Calculations on yttrium nickel borocarbide (I4/mmm) with AM05 yield a mean atomic volume of 10.5 Å³ per atom.
With PET-OMAD-S+D3(BJ) (machine-learned potential), we obtain for 1T-hafnium diselenide (P-3m1) a mean atomic volume of 22.5 Å³ per atom.
Experimentally, unstrained Ni5Th (P6/mmm) has a volume of 14.02 Å³/atom (diffraction). Calculations on CaCu5-type Ni5Th (-0.75% biaxial strain in the (0001) plane) with PBEsol yield a mean atomic volume of 13.3 Å³ per atom.
Calculations on Co3RhSi4 (R3) (+0.8% biaxial strain in the (0001) plane) with MACE-MPA-0 (machine-learned potential) yield a mean atomic volume of 11.6 Å³ per atom.